Simulation summary

compound	space group	case	method	remark	result	experiment
(001)-oriented α-cristobalite SiO2 surface	P41212	8.6 Å film	GGA-PBE	-	calculated Eg 3.86 eV	bulk SiO2 (α-quartz, P3121): band gap = 8.9 eV
In5GaTe6	-	sheet	rSCAN	-	conduction band minimum below the vacuum level 3.94 eV	-
SiGe	Iba2	-	GGA-PBEsol	-	V/N 19.4 A^3/atom	-
Co2Cu	P-3m1	(10-10) surface, 10.7 Å film	MEAM (force field)	-	E_surf 1.85 J m⁻²	-
BeZnO2	P3m1	neutral O vacancy (next to 3 Be and 1 Zn), 36-atom cell	GGA-PBE	-	mean radial displacement of the defect's first coordination shell (positive outward) 0.107 Å; maximum host-atom displacement Δr_max 0.403 Å	-
cerium telluride CeTe3	Cmcm	-	PBE+D3(BJ)	-	formation energy from the elements -0.99 eV per atom	-
hafnium zirconium selenide Hf2ZrSe6	-	free-standing 2D crystal	r²SCAN	-	calculated Eg 0.76 eV	-
(11-20)-oriented CuPt-ordered In2PAs surface	-	4.2 Å film	GGA-PBE	-	VBM depth below vacuum 5.23 eV	-
Y2Sc3N5	C2/m	-	SevenNet-l3i5 (machine-learned potential)	-	formation energy from the elements -1.81 eV per atom	-
tantalum vanadium carbide Ta2VC3	Immm	(001) surface, 9.2 Å film	GGA-PBEsol	-	⟨dNN⟩ 2.115 Å; z_max − z_min of the slab's atomic positions 7.670 Å; shortest nearest-neighbor distance 2.064 Å	-
(11-20)-oriented Pb3SSeTe surface	P3m1	8.6 Å film	HSE06@PBE	-	calculated lowest direct bandgap 1.576 eV	-
Fe-Co compound FeCo4	I4/mmm	(110) surface, 5.2 Å film	GGA-PBEsol	-	density of states N(E) averaged over approximately EF ± 0.2 eV 1.259 states/eV per atom; degree of spin polarisation around EF -74.96 %; largest local spin magnetic moment μ_spin 2.832 μB	-
Au-Cu compound AuCu5	-	(001) thin film, about 13 Å thick ({111} on the underlying cubic axes)	GGA-PBE	-	E_vac − EF 4.76 eV	-
Nb-Mn compound NbMn	R-3m	(10-10) surface, 5.2 Å film	GGA-PBE	doubtful	⟨dNN⟩ 2.384 Å; z_max − z_min of the slab's atomic positions 4.066 Å; shortest nearest-neighbor distance 2.249 Å	-
GaInSSe	R3m	Cl-for-S substitution (next to 3 In), 1 in 8	rev-vdW-DF2	-	ΔE_sub 0.55 eV	-
ZrCl4	P2/c	-	PBE+D3(BJ)	doubtful	V/N 27.6 A^3/atom	volume = 27.82 Å³/atom (diffraction)